## MgFe3B2 (P6422)
DFT-r2SCAN results
net magnetic moment μ: 0.99 Bohr magnetons per atom

## LiZnGaF6 (P42nm)
DFT-r2SCAN results
Vzz at the Li nucleus: -0.038 ×10²¹ V/m²
η of the EFG at Li: 0.98
Li NQCC (absolute value): 0.037 MHz
highest NQR transition frequency for Li: 0.021 MHz
Vzz at the Zn nucleus: 1.69 ×10²¹ V/m²
η of the EFG at Zn: 0.07

## V4CuGaC2 (P-6m2)
DFT-r2SCAN results
mean atoms-in-molecules (AIM) charge on V: 1.23 e
mean atoms-in-molecules (AIM) charge on Cu: -0.68 e
mean atoms-in-molecules (AIM) charge on Ga: -0.64 e
mean atoms-in-molecules (AIM) charge on C: -1.79 e

## Sc2Co4Ga3 (Cmce)
DFT-r2SCAN results
E_f: -0.33 eV atom⁻¹

## MgFeCo2C (C2/m)
DFT-r2SCAN results
Co–C nearest-neighbor distance: 1.92 angstrom
Fe–C nearest-neighbor distance: 1.92 angstrom
Mg–Co nearest-neighbor distance: 2.66 angstrom

## ErPt2Sn (P63/mmc)
DFT-r2SCAN results
E_f: -1.11 eV atom⁻¹

## NaCrF4 (P21/c)
r2SCAN+U results
atomic volume: 12.4 Å³/atom
experimental value: volume 12.66 Å³/atom (diffraction)

## WNi2RhPt (P21/m)
DFT-r2SCAN results
W–Ni nearest-neighbor distance: 2.45 angstrom
Ni–Rh nearest-neighbor distance: 2.55 angstrom
Ni–Pt nearest-neighbor distance: 2.57 angstrom